Formula; Symmetry; Case; Method; Remark; Result; expt.
Sc3ZrC2NHF; R3m; -; r²SCAN; -; "ρ 4.43 g cm⁻³; energy relative to competing phases 47 meV/atom; cohesion energy 6.17 eV/atom; total DOS at the Fermi energy 0.10 per eV per atom"; -
Ba7B30; P4/mmm; -; r2SCAN+rVV10; -; "G-modulus 67 GPa; Young's modulus 156 GPa"; -
NbPtIn; F-43m; -; r²SCAN; -; "ρ 11.03 g cm⁻³; energy relative to competing phases 11 meV/atom; cohesion energy 5.38 eV/atom"; -
Zn2TeSe; R3m, no. 160; -; r2SCAN+rVV10; -; cell volume per atom 25.2 A^3/atom; -
alpha-tantalum; -; -; r²SCAN; -; incompressibility 204 GPa; bulk modulus = 196 GPa (single crystal, 298 K, ultrasonic pulse superposition)
tri-alpha-PbO2-type zinc tantalate (310) surface; -; -; r²SCAN; -; surface formation energy 1.09 J/m2; -
IrSr3O6; P2_1/c, no. 14; -; HSE06; -; computed minimum direct energy gap 2.09 eV; -
NbNi4Cu4InGa6; P-43m; -; r2SCAN+rVV10; -; formation energy from the elements -0.15 eV/atom; -
TiPbI6; P-1, no. 2; H interstitial; r2SCAN+rVV10, against HSE06's band edges; -; "deepest defect energy level (above the VBM or below the CBM, whichever is closer) 0.32 eV; donor level below the CBM 0.32 eV; acceptor level above the VBM 1.38 eV"; -
Pd2RhCa3Sr3 (0001) surface; P-6, no. 174; -; r²SCAN; -; surface formation energy 0.57 J/m2; -
Ru2PrSi2 (001) surface; I4/mmm, no. 139; -; r²SCAN; -; surface formation energy 1.47 J/m2; -
Al5Be2Si2As9; C222_1, no. 20; -; HSE06; -; net spin moment 0.00 μB per atom; -
ScHfO2; P-3m1; -; r²SCAN; -; formation energy from the elements -2.99 eV/atom; -
Ba7CaO16; I-42m, no. 121; -; r²SCAN; -; cell volume per atom 16.2 A^3/atom; -
W2BiSe3SBr2Cl (001) surface; P1, no. 1; -; r²SCAN; -; surface formation energy 0.02 J/m2; -
Sc5As2; Cmcm, no. 63; -; r²SCAN; -; cell volume per atom 20.5 A^3/atom; -
In2Zn4CuLiTe8; P-42m, no. 111; -; r2SCAN+rVV10; -; net spin moment 0.00 μB per atom; -
VO2(B); C2/m; -; r²SCAN; -; cell volume per atom 11.3 A^3/atom; volume = 11.42 Å³/atom (diffraction)
Sn3GeS8; P-4, no. 81; -; HSE06; -; computed minimum direct energy gap 2.96 eV; -
NaBa2O6; P4_2/mnm, no. 136; -; r²SCAN; the magnetic order is undecided; net spin moment 0.11 μB per atom; -
perovskite strontium stannate (120) surface; Pnma, no. 62; -; r²SCAN; -; surface formation energy 1.51 J/m2; -
Mg2BiLuO6; P-1, no. 2; -; r²SCAN; -; "ρ 6.87 g cm⁻³; energy relative to competing phases 51 meV/atom; cohesion energy 5.15 eV/atom"; -
Ga2GeO5; P6/m, no. 175; -; r²SCAN; -; "ρ 4.38 g cm⁻³; energy relative to competing phases 78 meV/atom; cohesion energy 4.88 eV/atom"; Ga2GeO5 (Pnnm): density = 4.98 g/cm³
Cu57S8; P4mm, no. 99; -; r2SCAN+rVV10; -; cell volume per atom 12.7 A^3/atom; -